formula  space group  method  result  experiment
PdPt7  Fm-3m, #225  EAM (force field)  bulk modulus B_0 285 GPa  -
NaTi2BiO6  R3  HSE06+BSE  E_B of the lowest-lying direct exciton 0.546 eV; lowest optically allowed excitonic transition energy 3.636 eV; BSE refractive index at 589 nm 2.555  Na0.5Bi0.5TiO3 (alloy, R3c): refractive index = 2.346 (film, at 2066 nm, ellipsometry)